Crystal  Symmetry  System  experiment  Theory  Remark  Enthalpy of formation [eV atom⁻¹]
YAlO3  R-3c  -  YAlO3 (perovskite, Pnma): formation enthalpy = -3.7589 eV/atom (298 K)  LDA  doubtful: it includes the strain energy of another functional's geometry  -3.70
hafnium tin oxide HfSnO₄  #141  -  -  PBE  doubtful: it includes the strain energy of another functional's geometry  -2.31
ordered In₀.₅Ga₀.₅Bi  #166  -  -  PET-MAD-S 1.6 (machine-learned potential)  -  0.10
titanium tantalum niobium oxide TiTa₂NbO₈  #12  -  -  SevenNet-0 (machine-learned potential)  -  -2.72
CdS₃Te₂Zn₄  #160  -  -  PBE+D3(BJ)  -  -0.66
Ta2O5  Pbam  -  Ta2O5 (β): formation enthalpy = -489 kcal/mol (powder, 298.15 K, combustion bomb calorimetry)  WC  doubtful: it includes the strain energy of another functional's geometry  -2.77
TiO2  Pnma  -  TiO2 (phase not stated): formation enthalpy = -944.7 kJ/mol (298 K)  PBEsol  -  -3.08
CuPt-ordered Ga₀.₅Al₀.₅As  -  -  -  PBE  doubtful: it includes the strain energy of another functional's geometry  -0.41
AsGa₅N₃P  #8  -  -  PBE+D3(BJ)  doubtful: it includes the strain energy of another functional's geometry  -0.27
L21 MgNi₂Sn  -  -  -  PBEsol  -  -0.30
LiAgReI6  R3  -  -  LDA  doubtful: it includes the strain energy of another functional's geometry  -0.57
Nb2CN  P3m1  -  -  PBE  doubtful: it includes the strain energy of another functional's geometry  -0.37
Cd3ZnO4  C2/m  -  -  MACE-MPA-0 (machine-learned potential)  -  -1.19
Au8PbGe3  P-4m2  -  -  SevenNet-l3i5 (machine-learned potential)  -  0.09
intermetallic LiSc₃  #221  -  -  PBE  -  0.23
O₂Si  #9  -  formation enthalpy = -907.4 kJ/mol (298.15 K, assessed thermochemical data)  PBEsol  -  -2.88
Sr3MgNb2O9  P-3m1  -  -  PBE  -  -2.92
CdHg2Zn3Se6  Cm  -  -  PBE  -  -0.51
AgBiBr₆Cs₂ double perovskite  -  -  -  rSCAN  doubtful: it includes the strain energy of another functional's geometry  -1.39
InGa2Al4PAs6  Cm  -  -  MACE-MPA-0 (machine-learned potential)  -  -0.41
ordered Hf₀.₅Ti₀.₅Si₂  #38  -  -  BLYP  doubtful: it includes the strain energy of another functional's geometry  -0.25
CHfN₅Zr₅  #8  -  -  WC  doubtful: it includes the strain energy of another functional's geometry  -2.00
theta-Al₂O₃  #12  -  Al2O3 (α-corundum, R-3c): formation enthalpy = -1675.3 kJ/mol (298 K)  SCAN  doubtful: it includes the strain energy of another functional's geometry  -3.39
Pb3S2Se  Immm  -  -  PET-OMAD-S (machine-learned potential)  -  -0.54
bismuth niobium oxide BiNbO₄  #31  -  -  PBEsol  -  -2.05
intermetallic SrGa₂Al₂  #12  -  -  PET-OMat-S (machine-learned potential)  -  -0.33
HfZrSiGeO8  I-4  -  -  PBEsol  -  -2.91
hafnium tin selenide HfSn₃Se₈  #10  two-dimensional (2D) nanosheet, 1 monolayer  -  LDA  doubtful: it includes the strain energy of another functional's geometry  -0.50
gamma-InSe  -  -  formation enthalpy = -118 kJ/mol (powder, 298 K, standard enthalpy from Barin's thermochemical tables)  MACE-MPA-0+D3(BJ) (machine-learned potential)  -  -0.50
rhombohedral perovskite GaLaO₃  -  -  -  revPBE+D3(BJ)  doubtful: it includes the strain energy of another functional's geometry  -2.77
delta′-NTi₂  -  -  NTi2 (P42/mnm): formation enthalpy = -397.4 kJ/mol (handbook value quoted as experimental)  r2SCAN  -  -1.45
WVS2Se2  P3m1  -  -  PBE+D3(BJ)  -  -0.80